DFT results

YPSe4 (P-1), at 1 GPa by r2SCAN+D3(BJ) (remark: without LO-TO splitting) → ω_max(Γ) 477 1/cm
CuYSe2 (C2/m) by DFT (PBEsol) (remark: without LO-TO splitting) → ω_max(Γ) 210 1/cm
GaAl3P2Bi2 (R3m), biaxially strained by +1.5% in the (0001) plane by DFT (PBEsol) (remark: without LO-TO splitting) → ω_max(Γ) 413 1/cm
AlCdInSc (Pmmm) by DFT (PBEsol) (remark: without LO-TO splitting) → ω_max(Γ) 257 1/cm
delta′-niobium nitride by CHGNet 0.3.0 (machine-learned potential) (remark: without LO-TO splitting) → ω_max(Γ) 410 1/cm
LaCuIn2Si (Imm2) by DFT (PBEsol) (remark: without LO-TO splitting) → ω_max(Γ) 313 1/cm
CuTiHf (P4/mmm) by HSE06 hybrid DFT (remark: without LO-TO splitting) → ω_max(Γ) 260 1/cm
Pd5Mn (P-62m) by DFT (PBEsol) (remark: not the ground state; without LO-TO splitting) → ω_max(Γ) 226 1/cm
Zn2BeMgTe4 (R3m), biaxially strained by -0.8% in the (10-10) plane by DFT (PBEsol) (remark: without LO-TO splitting) → ω_max(Γ) 474 1/cm
SrRa2Br6 (P-62m) by r2SCAN meta-GGA (remark: without LO-TO splitting) → ω_max(Γ) 141 1/cm
CdHgZn2Se4 (I-4) by DFT (PBEsol) (remark: without LO-TO splitting) → ω_max(Γ) 218 1/cm
Ni2Sc2GeSi (P-6m2) by DFT (PBEsol) (remark: without LO-TO splitting) → ω_max(Γ) 366 1/cm
KAg2Sb (Fm-3m) by r2SCAN meta-GGA (remark: without LO-TO splitting) → ω_max(Γ) 175 1/cm
rock-salt indium nitride by r2SCAN meta-GGA (remark: without LO-TO splitting) → ω_max(Γ) 283 1/cm; vs experiment: InN (F-43m): highest zone-centre phonon 457 cm⁻¹ (film, Raman scattering)
AgScS2 (C2) by r2SCAN meta-GGA (remark: without LO-TO splitting) → ω_max(Γ) 320 1/cm
NiTiGe (P-6m2) by DFT (PBEsol) (remark: without LO-TO splitting) → ω_max(Γ) 304 1/cm
GaNiLa (P-6m2) by DFT (PBEsol) (remark: without LO-TO splitting) → ω_max(Γ) 209 1/cm
Ba2Ni2In (R-3m), at 1 GPa by PET-OMat-S (machine-learned potential) (remark: without LO-TO splitting) → ω_max(Γ) 216 1/cm
InKSe (Cmcm) by HSE12s (remark: without LO-TO splitting) → ω_max(Γ) 162 1/cm
Pb2STe (R-3m) by PET-OMAD-S (machine-learned potential) (remark: without LO-TO splitting) → ω_max(Γ) 208 1/cm
RbSnInBr4Cl2 (C2), -2.4% biaxial strain in the (001) plane by DFT (PBEsol) (remark: without LO-TO splitting) → ω_max(Γ) 236 1/cm
SnNi3 (P63/mmc), biaxially strained by +1.6% in the (0001) plane by PET-OMAD-S (machine-learned potential) (remark: without LO-TO splitting) → ω_max(Γ) 274 1/cm
InZnTi2 (P4/mmm) by HSE06 hybrid DFT (remark: without LO-TO splitting) → ω_max(Γ) 279 1/cm
Sn2Mg4BaSi (P4/mmm) by r2SCAN meta-GGA (remark: without LO-TO splitting) → ω_max(Γ) 283 1/cm